First-principles data

AlGa2InP4 in Amm2, (100) in-plane biaxial strain of -2% / GFN1-xTB (tight binding) / cell volume per atom: 22.4 A^3/atom
SiSn in P3m1, at 4 GPa / GFN1-xTB (tight binding) / cell volume per atom: 25.9 A^3/atom
Cd2Hg2SSeTe2 in Pmm2, (001) in-plane biaxial strain of +1% / PET-OMat-S+D3(BJ) (machine-learned potential) / cell volume per atom: 31.1 A^3/atom
Al8AsP7 in R3m, (0001) in-plane biaxial strain of -1.5% / DFT (PBE) / cell volume per atom: 20.7 A^3/atom
macedonite (lead(II) titanate), at 16 gigapascals / AM05 / cell volume per atom: 11.3 A^3/atom [experiment: PbTiO3 (P4mm) at ambient pressure: volume = 12.68 Å³/atom (298 K, diffraction)]
rock-salt NaCl in Fm-3m / r2SCAN+rVV10 / cell volume per atom: 21.3 A^3/atom [experiment: volume = 22.19 Å³/atom (diffraction)]
CuPt-ordered Ga2PAs in R3m / PET-OMat-S (machine-learned potential) / cell volume per atom: 22.3 A^3/atom
GeSi4Sn in Cm / DFT (PBEsol) / cell volume per atom: 24.4 A^3/atom